## orthorhombic Ba$_3$HfF$_{10}$ (space group Pmmm, #47), at the lattice parameters of Pb$_3$HfF$_{10}$
BLYP results
remark: doubtful
orientationally averaged effective hole mass (harmonic average): 2.056 m_e

## tetragonal ordered SrHf$_{0.5}$Ti$_{0.5}$O$_3$ (space group P4/mmm, #123)
PBEsol results
remark: doubtful
orientationally averaged effective hole mass (harmonic average): 1.305 m_e

## monoclinic lithium manganese dioxide (LiMnO$_2$) (space group P2/c, #13), under an applied pressure of 2 GPa
PBE results
orientationally averaged effective hole mass (harmonic average): 0.833 m_e
highest spin moment of any atom: 3.431 μ_B
experiment: LiMnO2 (Pmmn): ordered moment 3.69 μB (for Mn, at 11 K, by neutron diffraction, on a powder)

## rhombohedral ordered Hf$_{0.4}$Zr$_{0.6}$O$_2$ (space group R$\bar{3}$m, #166)
r2SCAN results
orientationally averaged effective hole mass (harmonic average): 0.728 m_e

## tetragonal SnSi$_6$C$_7$ (space group I$\bar{4}$m2, #119), +2% biaxial (001) strain at constant perpendicular cell length
PBE results
orientationally averaged effective hole mass (harmonic average): 0.616 m_e
ΔE vs. the undeformed cell: 12.56 meV atom⁻¹
mean in-plane stress σ$_∥$ (positive = tensile): 8.694 GPa

## monoclinic ordered Si$_{0.5}$Ge$_{0.5}$ (space group P2$_1$/m, #11), +2% biaxial (001) strain at constant perpendicular cell length
PBE results
orientationally averaged effective hole mass (harmonic average): 0.107 m_e
ΔE vs. the undeformed cell: 9.827 meV atom⁻¹
mean in-plane stress σ$_∥$ (positive = tensile): 3.473 GPa

## cubic Cs$_3$ScCl$_6$ (space group Fm$\bar{3}$m, #225), at the lattice parameters of Rb$_3$ScCl$_6$
SCAN results
remark: doubtful
orientationally averaged effective hole mass (harmonic average): 3.324 m_e

## monoclinic ordered Ga$_{0.25}$Al$_{0.75}$P$_{0.5}$As$_{0.5}$ (space group Pm, #6), +1.6% strain applied along the [001] axis
LDA results
orientationally averaged effective hole mass (harmonic average): 0.248 m_e

## monoclinic ordered Hf$_{0.5}$Zr$_{0.5}$O$_2$ (space group P2$_1$/m, #11), (010)-plane biaxial strain: -1%
WC results
remark: doubtful: the differences between the cells may be largely numerical noise or rounding
orientationally averaged effective hole mass (harmonic average): 1.191 m_e

## trigonal ordered Ti$_{0.5}$Zr$_{0.5}$S$_2$ (space group P3m1, #156), +1.5% strain applied along the [11$\bar{2}$0] axis
GLLB-SC results
orientationally averaged effective hole mass (harmonic average): 0.671 m_e

## tetragonal ZrSi$_3$O$_8$ (space group P$\bar{4}$m2, #115)
PBEsol results
remark: doubtful
orientationally averaged effective hole mass (harmonic average): 1.849 m_e

## tetragonal VTaO$_4$ (space group P$\bar{4}$m2, #115)
r2SCAN results
orientationally averaged effective hole mass (harmonic average): 2.817 m_e
highest spin moment of any atom: 1.864 μ_B

## orthorhombic ordered Si$_{0.5}$Ge$_{0.5}$O$_2$ (space group Pmn2$_1$, #31)
MS2 results
orientationally averaged effective hole mass (harmonic average): 1.328 m_e

## vacancy-ordered double perovskite cesium chlorostannate, at the lattice parameters of Tl$_2$SnCl$_6$
optB88-vdW results
remark: doubtful
orientationally averaged effective hole mass (harmonic average): 1.334 m_e

## monoclinic ordered In$_{0.375}$Ga$_{0.5}$Al$_{0.125}$N (space group Pm, #6)
PBE results
orientationally averaged effective hole mass (harmonic average): 0.227 m_e

## plumbous oxide (PbO), 2D sheet, uniaxial strain of -2.4% in the sheet plane, transverse to the shortest primitive vector
GLLB-SC results
orientationally averaged effective hole mass (harmonic average): 1.953 m_e

## hexagonal carborundum (SiC) (space group P$\bar{6}$m2, #187)
GFN1-xTB (tight binding) results
remark: doubtful
orientationally averaged effective hole mass (harmonic average): 1.726 m_e
experiment: SiC (alpha, wurtzite, P63mc): hole mass 1 m_e (300 K)

## tetragonal ordered Zr$_{0.5}$Ti$_{0.5}$O$_2$ (space group I4$_1$/a, #88)
LDA results
remark: doubtful
orientationally averaged effective hole mass (harmonic average): 1.610 m_e

## Be2AlN2Cl (space group P-6m2)
r2SCAN results
remark: doubtful
orientationally averaged effective hole mass (harmonic average): 0.728 m_e

## BaSrTi2O6 (space group Pm), +2.25% uniaxial strain along [010]
PBEsol results
remark: doubtful: the cells may differ in a second way, such as a distortion that only some of them made, so their differences needn't come from the stated change
orientationally averaged effective hole mass (harmonic average): 1.157 m_e
ΔE vs. the undeformed cell: 4.629 meV atom⁻¹
uniaxial stress (tension positive): 5.354 GPa

## RbKAl$_2$Cl$_8$ (space group Cmmm)
PBEsol results
orientationally averaged effective hole mass (harmonic average): 3.113 m_e

## monoclinic ordered MoS$_{0.25}$Se$_{1.5}$Te$_{0.25}$ (space group Pm, #6)
LDA results
orientationally averaged effective hole mass (harmonic average): 1.080 m_e

## monoclinic ordered MoS$_{0.25}$Se$_{1.75}$ (space group Pm, #6), -2% strain applied along the [100] axis
GFN1-xTB (tight binding) results
remark: doubtful: it relaxed to a cell whose proportions differ from the given one's by over 8%
orientationally averaged effective hole mass (harmonic average): 1.278 m_e
ΔE vs. the undeformed cell: 3.138 meV atom⁻¹
uniaxial stress (tension positive): -2.568 GPa

## Ga3TeSeS, two-dimensional structure
GLLB-SC results
orientationally averaged effective hole mass (harmonic average): 0.363 m_e